Computed values

NiPtF6 [R-3], +0.75% biaxial strain in the (10-10) plane
functional: PBEsol
remark: without LO-TO splitting
highest Γ-point phonon frequency: 554 1/cm

tetragonal V3NbPt4 [I4/mmm, No. 139]
functional: PBEsol
remark: without LO-TO splitting
highest Γ-point phonon frequency: 271 1/cm

tetragonal CuFr5O2Se [P4/mmm, No. 123], at the lattice parameters of Fr5CuO2Po
functional: PBEsol
remark: without LO-TO splitting
highest Γ-point phonon frequency: 589 1/cm

hexagonal ZrO [P-62m], +1.6% uniaxial strain along [1-100]
functional: HSE12
remark: without LO-TO splitting
highest Γ-point phonon frequency: 530 1/cm

tetragonal CuIr [I41/amd, No. 141]
functional: PBEsol
remark: without LO-TO splitting
highest Γ-point phonon frequency: 233 1/cm

zinc-blende GaSb, strained +3.6% in shear between [001] and [110]
functional: N12
remark: without LO-TO splitting
highest Γ-point phonon frequency: 223 1/cm
expt.: unstrained GaSb (zinc blende, F-43m): highest zone-centre phonon = 225.6 cm⁻¹ (Raman scattering)

cinnabar-phase CdTe, +0.5% axial strain in the [1-100] direction
functional: LDA
remark: without LO-TO splitting
highest Γ-point phonon frequency: 190 1/cm
expt.: unstrained CdTe (F-43m): highest zone-centre phonon = 141 cm⁻¹ (Raman scattering)

NbTi2Mo5 [I4/mmm]
functional: PET-OMAD-S (machine-learned potential)
remark: without LO-TO splitting
highest Γ-point phonon frequency: 289 1/cm

monoclinic As3AlN3Sb [Cm, No. 8]
functional: PET-MAD-S 1.6 (machine-learned potential)
remark: without LO-TO splitting
highest Γ-point phonon frequency: 822 1/cm

Nb2Zn [P4/nmm]
functional: HSEsol
remark: without LO-TO splitting
highest Γ-point phonon frequency: 225 1/cm

wurtzite ZnTe, +3% (11-20) biaxial strain, out-of-plane dimension fixed
functional: PBEsol+D3(BJ)
remark: without LO-TO splitting
highest Γ-point phonon frequency: 184 1/cm
expt.: unstrained ZnTe (F-43m): highest zone-centre phonon = 176.8 cm⁻¹ (inelastic neutron scattering at room temperature)

tetragonal ZnRuNbHf [I4/mmm, No. 139], strained +3.38% in shear between [001] and [110]
functional: MACE-MPA-0 (machine-learned potential)
remark: doubtful: it relaxed to a cell whose proportions differ from the given one's by over 8%; without LO-TO splitting
highest Γ-point phonon frequency: 201 1/cm

BiSeI [C2/m], on the lattice of BiSI
functional: HSE06+D3(BJ)
remark: without LO-TO splitting
highest Γ-point phonon frequency: 201 1/cm
expt.: BiSeI (Pnma): highest zone-centre phonon = 181 cm⁻¹ (film, Raman)

Ca2PdCuAl4 [Amm2]
functional: HSE06
remark: without LO-TO splitting
highest Γ-point phonon frequency: 313 1/cm

C54 TiSi2 [Fddd, No. 70], +2.4% axial strain in the [100] direction
functional: MACE-MPA-0 (machine-learned potential)
remark: without LO-TO splitting
highest Γ-point phonon frequency: 357 1/cm

trigonal Au2ScYGe2 [P3m1, No. 156]
functional: PET-OMat-S (machine-learned potential)
remark: without LO-TO splitting
highest Γ-point phonon frequency: 221 1/cm

tetragonal Sn2CdBeP4 [I-4, No. 82]
functional: PBEsol
remark: without LO-TO splitting
highest Γ-point phonon frequency: 541 1/cm

trigonal ordered GaP0.5As0.5 [P3m1, No. 156]
functional: r2SCAN
remark: without LO-TO splitting
highest Γ-point phonon frequency: 356 1/cm

orthorhombic Zr2CaSrO6 [Imm2, No. 44]
functional: MACE-MPA-0 (machine-learned potential)
remark: without LO-TO splitting
highest Γ-point phonon frequency: 742 1/cm

rhombohedral CdCaSe2 [R-3m, No. 166]
functional: PBEsol
remark: without LO-TO splitting
highest Γ-point phonon frequency: 202 1/cm

orthorhombic InCu2BaS4 [I222, No. 23]
functional: PBEsol
remark: without LO-TO splitting
highest Γ-point phonon frequency: 330 1/cm

orthorhombic CoZrMg [Cmcm, No. 63], under 6 GPa
functional: EAM (force field)
remark: doubtful: it relaxed to a cell whose proportions differ from the given one's by over 8%; without LO-TO splitting
highest Γ-point phonon frequency: 382 1/cm

rhombohedral ordered ZrS1.75Te0.25 [R3m, No. 160], at the lattice parameters of Sn4S7Te
functional: PBEsol
remark: without LO-TO splitting
highest Γ-point phonon frequency: 314 1/cm

monoclinic SnMg3SrN4 [Cm, No. 8], +2.25% (001) biaxial strain
functional: SevenNet-0 (machine-learned potential)
remark: without LO-TO splitting
highest Γ-point phonon frequency: 626 1/cm